[r2SCAN+U+rVV10] Li4Co3Sb5O16 (Cm): formation energy per atom = -1.67 eV atom⁻¹
[HSE06+D3] CeOBr₂ (No. 194): formation energy per atom = -2.38 eV atom⁻¹
[HSE06+D3] chalcopyrite CuGaTe₂: formation energy per atom = -0.34 eV atom⁻¹; vs expt.: formation enthalpy -168.2 kJ/mol
[r²SCAN] LiLuS₂ (No. 166): formation energy per atom = -2.09 eV atom⁻¹
[r²SCAN] Tm2Ir9B6 (P6/mmm): formation energy per atom = -0.66 eV atom⁻¹
[r²SCAN] CdGaON (Pmc21): formation energy per atom = -0.82 eV atom⁻¹
[HSE06] NaCl-type HgPo: formation energy per atom = -0.01 eV atom⁻¹
[r2SCAN+rVV10] CdGaSbS (No. 31): formation energy per atom = -0.48 eV atom⁻¹
[r²SCAN] sulvanite Cu₃NbS₄ (No. 215): formation energy per atom = -0.71 eV atom⁻¹
[HSE06+D3] YInSe₃ (No. 36): formation energy per atom = -1.34 eV atom⁻¹
[r²SCAN] PrNdSb (No. 139): formation energy per atom = -1.03 eV atom⁻¹
[r²SCAN] Mg₂Si₅N₈ (No. 9): formation energy per atom = -1.27 eV atom⁻¹
[r2SCAN+rVV10] Ba2SrIr (Cmcm): formation energy per atom = -0.14 eV atom⁻¹
[r²SCAN] Sc₅Si₄ (No. 64): formation energy per atom = -0.80 eV atom⁻¹
[r²SCAN] HgAs2O6 (P-31m): formation energy per atom = -1.14 eV atom⁻¹
[r²SCAN] Zr₃Tc₂Zn (No. 164): formation energy per atom = -0.42 eV atom⁻¹
[r2SCAN+rVV10] ThGeO4 (I41/a): formation energy per atom = -3.08 eV atom⁻¹
[r2SCAN+rVV10] BiScIn2S6 (P21/m), no spin: formation energy per atom = -1.02 eV atom⁻¹
[r2SCAN+rVV10] ZnBeGe₂N₄ (No. 82): formation energy per atom = -0.57 eV atom⁻¹
[r2SCAN+rVV10] Sb2AsS2 (C2/m): formation energy per atom = -0.22 eV atom⁻¹
[r²SCAN] pyrochlore Ca₂Ru₂O₇: formation energy per atom = -1.97 eV atom⁻¹
[r²SCAN] Rb₂Zn₅As₄ (No. 63): formation energy per atom = -0.44 eV atom⁻¹
[r²SCAN] Y2RuGa4Ge2 (I4/mmm): formation energy per atom = -0.63 eV atom⁻¹
[r2SCAN+rVV10] Sc₄Al₄O₁₁ (No. 1): formation energy per atom = -3.46 eV atom⁻¹
[r²SCAN] LiHf₄Te₈ (No. 12): formation energy per atom = -1.02 eV atom⁻¹
[r2SCAN+rVV10] MnPd₇ (No. 225): formation energy per atom = -0.20 eV atom⁻¹
[HSE06] inverse spinel Mg2SnO4 (Imma): formation energy per atom = -2.33 eV atom⁻¹
[r²SCAN] CuCoMn₄S₈ (No. 216): formation energy per atom = -0.81 eV atom⁻¹
[r²SCAN] Mo₃Cr₂MnB₄ (No. 38): formation energy per atom = -0.38 eV atom⁻¹
[r2SCAN+rVV10] Ca₂PbSnTe₄ (No. 166): formation energy per atom = -1.12 eV atom⁻¹
[r²SCAN] Heusler Co2FeGe (Fm-3m): formation energy per atom = -0.20 eV atom⁻¹; vs expt.: formation enthalpy -46 kJ/mol (give or take 0.022, at 298 K, by direct synthesis calorimetry)
[r²SCAN] Ag3Al (Fm-3m): formation energy per atom = -0.01 eV atom⁻¹